Simulation summary

HSE06 predicts that cubic HfAu3NaSe4 in P-43m, No. 215 has a calculated least direct gap of 1.16 eV.
HSE06 predicts that Ra2BiNbO6 in Cm has a calculated least direct gap of 3.24 eV, a density of 8.45 g/cm³ and an energy above competing phases of 39 meV/atom.
HSE06 predicts that Li2TiSnO5 in P4/nmm has a calculated least direct gap of 5.07 eV, a density of 4.04 g/cm³ and an energy above competing phases of 127 meV/atom.
HSE06 gives β-VAg3O4 a calculated least direct gap of 2.35 eV.
r²SCAN+rVV10 gives tetragonal LiSiBO4 in I-4, No. 82 a calculated least direct gap of 7.90 eV.
r²SCAN+rVV10 predicts that orthorhombic CaNaKCl4 in Imma, No. 74 has a calculated least direct gap of 5.64 eV.
HSE06 gives tetragonal AuKTe2 in P4/mbm, No. 127 a calculated least direct gap of 1.57 eV.
HSE06 gives orthorhombic ZnAgCsS2 in Cmme, No. 67 a calculated least direct gap of 3.26 eV. As measured, it has a band gap of 2.12 eV (UV-vis diffuse reflectance).
HSE06 gives tetragonal ZnNaAs in P4/nmm, No. 129 a calculated least direct gap of 1.22 eV.
r²SCAN+rVV10 predicts that orthorhombic V2LiF7 in C2221, No. 20 has a calculated least direct gap of 0.69 eV.
r²SCAN+U predicts that triclinic MoP2O7 in P-1, No. 2 has a calculated least direct gap of 1.77 eV.
r²SCAN gives orthorhombic Ta2BiCsO7 in Pmm2, No. 25 a calculated least direct gap of 3.63 eV.
HSE06 gives zinc-blende CuCl a calculated least direct gap of 2.44 eV. Measurements on CuCl (F-43m) find a band gap of 3.4 eV (direct).
r²SCAN predicts that CsTiTe2 in C2/c has a calculated least direct gap of 0.99 eV.
HSE06 gives Ce4BiO4Cl in Cmmm a calculated least direct gap of 2.09 eV.
HSE06 gives KAlSCl2 in Ima2 a calculated least direct gap of 4.92 eV.
HSE06 predicts that rhombohedral Co3TeO6 in R3, No. 146 has a calculated least direct gap of 2.42 eV.
HSE06 gives hexagonal TlBr in P-6m2, No. 187 a calculated least direct gap of 2.82 eV. When TlBr (Pm-3m) is measured, the smallest direct gap is 3.05 eV (optical).
r²SCANh gives ilmenite-type SnCaO3 a calculated least direct gap of 5.01 eV and a density of 5.18 g/cm³. As measured, SnCaO3 (perovskite type, Pnma) has a density of 5.572 g/cm³ (X-ray cell volume).
HSE06 predicts that rhombohedral CoAcH6 in R-3m, No. 166 has a calculated least direct gap of 3.59 eV.
HSE06 predicts that ilmenite-type BiNaO3 has a calculated least direct gap of 2.73 eV and a calculated band gap with spin-orbit coupling of 2.67 eV. Measurements on it find a band gap of 2.6 eV.
r²SCAN+U predicts that orthorhombic FeNiCs2O4 in P2221, No. 17 has a calculated least direct gap of 1.93 eV.
HSE06 gives BI3 in P63/m a calculated least direct gap of 3.98 eV.
HSE06 gives tetragonal VTbO4 in I41/amd, No. 141 (remark: 4f levels left out) a calculated least direct gap of 4.49 eV.
HSE06 gives tetragonal WCuCsSe4 in I-4, No. 82 a calculated least direct gap of 2.39 eV.
HSE06 predicts that cubic Cs3GeF7 in Pm-3m, No. 221 has a calculated least direct gap of 7.53 eV.
HSE06+D3 predicts that orthorhombic BiAgSeBr2 in Cmcm, No. 63 has a calculated least direct gap of 1.40 eV, a calculated band gap with spin-orbit coupling of 1.02 eV, a density of 7.05 g/cm³ and an energy above competing phases of 0 meV/atom.
HSE06 gives BaSi2O5 in P-3 a calculated least direct gap of 6.48 eV.
r²SCAN gives orthorhombic Mn4NaSbSe3 in Imm2, No. 44 a calculated least direct gap of 1.17 eV.
HSE06 predicts that trigonal AlMgLiH6 in P-31c, No. 163 has a calculated least direct gap of 4.93 eV.
HSE06 gives KAg2SbS4 in I-42m a calculated least direct gap of 2.07 eV.
HSE06 predicts that tetragonal Mg2CuCsSe3 in P42/mmc, No. 131 has a calculated least direct gap of 1.75 eV, a density of 4.19 g/cm³ and an energy above competing phases of 92 meV/atom.